First-principles data

B5AlN6 (P3m1) by PET-OMAD-S (machine-learned potential) => mean atomic volume 6.6 Å³/atom
PdNiSn2 (P21/m) by PBEsol => volumetric mass density 9.432 g/cm3, average nearest-neighbor distance ⟨d_NN⟩ 2.569 Å, lattice parameter along the a axis 5.927 Å, lattice parameter b 3.860 Å, lattice parameter c 6.195 Å, angle β between the conventional lattice vectors a and c 90.17 °
monoclinic LaO8ScTa2 (Cm) by PBEsol => electron effective mass 1.52 m0
monoclinic Al3Ga3In2N8 (Pm) by PBE (remark: doubtful: it includes the strain energy of another functional's geometry) => ΔE_f -0.58 eV per atom
Na3OCl (Pm-3m), +2% biaxial strain in the (111) plane by TASK => theoretical band gap E_g 4.59 eV
Pb2SnTiO6 (P4/mmm) by MACE-MPA-0 (machine-learned potential) => lowest Γ-point phonon frequency excluding acoustic modes (imaginary reported as negative) -166.1 cm^-1
rhombohedral CN6Ti7 (R-3m), +2.4% [0001] uniaxial strain by PBE => mean atomic volume 9.8 Å³/atom
rhombohedral GeRu4Si3 (R3) by HSE06@PBE (remark: doubtful: the step to a band edge, which was taken from another method's bands, may not hold here) => theoretical direct band gap 0.349 eV
cubic C7Sn (P-43m) by PET-OMAD-S+D3(BJ) (machine-learned potential) (remark: without LO-TO splitting) => highest Γ-point phonon frequency 1139 cm^-1
cubic N4Si3 (Fd-3m), in the Ge3N4 lattice by HSE06@PBE => theoretical direct band gap 4.018 eV; vs experimental value: unstrained N4Si3 (γ, spinel, Fd-3m): band gap 5.05 eV (direct)
orthorhombic Ag3Li3Sn2 (Pmm2), +2% equibiaxial strain in (001) by PBE => mean density of states in a window of roughly ±0.2 eV centred on E_F 0.266 states/eV per atom, elastic strain energy 3.758 meV per atom, average in-plane stress (σ_xx + σ_yy)/2 (tensile > 0) 1.576 GPa
cubic Al12Ta (Im-3) by PBEsol (remark: without LO-TO splitting) => highest Γ-point phonon frequency 336 cm^-1
rhombohedral AlO3Sc (R32) by LDA (remark: doubtful) => directionally averaged hole effective mass (harmonic mean) 1.756 m0
orthorhombic GeNNaO (Pca21), strained +4.5% in shear between [001] and [010] by PBE => theoretical band gap E_g 3.01 eV
tetragonal AgMn3N (P-4m2), -1.5% equibiaxial strain in (001) by PBE => lattice parameter along the a axis 3.945 Å, lattice parameter c 3.920 Å, volumetric mass density 7.802 g/cm3, average nearest-neighbor distance ⟨d_NN⟩ 2.119 Å, minimum first-shell distance around Mn 1.960 Å, d_max from Mn to its first coordination shell 1.974 Å
wurtzite MgO (P63mc), -0.8% [1-100] uniaxial strain by rigid-ion Morse (force field) => mean atomic volume 12.1 Å³/atom; vs experimental value: unstrained MgO (Fm-3m): volume 9.34 Å³/atom (300 K, diffraction)
zinc-blende AlAs (F-43m) by PBEsol (remark: without LO-TO splitting) => highest Γ-point phonon frequency 353 cm^-1; vs experimental value: highest zone-centre phonon 363 cm⁻¹ (zinc blende, Raman)
trigonal AuIn2 (P-3m1) by PBEsol => ΔE_f -0.12 eV per atom; vs experimental value: AuIn2 (Fm-3m): formation enthalpy -18 kcal/mol (298.15 K)
triclinic Ba2LaO6Ru (P-1), +2% [100] uniaxial strain by SevenNet-0 (machine-learned potential) (remark: doubtful) => mean atomic volume 16.2 Å³/atom; vs experimental value: unstrained Ba2LaO6Ru (P-1): volume 15.59 Å³/atom (diffraction)
orthorhombic Ag3Cu3Sn2 (Pmm2), -0.75% equibiaxial strain in (100) by PET-MAD-S 1.6 (machine-learned potential) => mean atomic volume 16.4 Å³/atom
hexagonal Co3Ge2SiTi3 (P-6) by MACE-MPA-0 (machine-learned potential) => mean atomic volume 13.5 Å³/atom
rhombohedral Mg2S4SeZn3 (R3m), in the Cd2Zn3S4Se lattice by r2SCAN => static dielectric constant κ 8.5
monoclinic AlGaIn6N8 (Pm), -1% equibiaxial strain in (001) by PBE => d_max from Al to its first coordination shell 2.034 Å, out-of-plane strain ε_⊥ for the (001) orientation 0.646 %
monoclinic O4WZn (P2/c), strained +3% in shear between [100] and [010] by HSE06@PBE => theoretical direct band gap 4.699 eV
tetragonal Cu2Ni (I4/mmm) by LDA => average band velocity magnitude at E_F 4.846 10⁵ m/s
orthorhombic C3Nb2Ta (Amm2) by r2SCAN => ΔE_f -0.27 eV per atom
hexagonal Ge3Pt8Si (P-6m2) by LAK => mean density of states in a window of roughly ±0.4 eV centred on E_F 0.379 states/eV per atom
orthorhombic CoMoTi (Ima2), +1.2% equibiaxial strain in (100) by PBEsol => theoretical band gap E_g 0.00 eV
orthorhombic BrCsGeI2 (Pmmm) by PBEsol => mean atomic volume 37.6 Å³/atom
rhombohedral O2ScTl (R-3m) by LDA => volumetric mass density 8.422 g/cm3, average nearest-neighbor distance ⟨d_NN⟩ 2.287 Å, lattice parameter along the a axis 3.186 Å, lattice parameter c 18.92 Å, mean Tl-site bond distance (CN = 6) 2.798 Å
monoclinic LaO6Sn2Ta (C2/m) by MACE-MPA-0 (machine-learned potential) => ΔE_f -2.46 eV per atom
L12 Rh3Ta (Pm-3m) by PET-OMat-S (machine-learned potential) => lowest Γ-point phonon frequency excluding acoustic modes (imaginary reported as negative) 124.3 cm^-1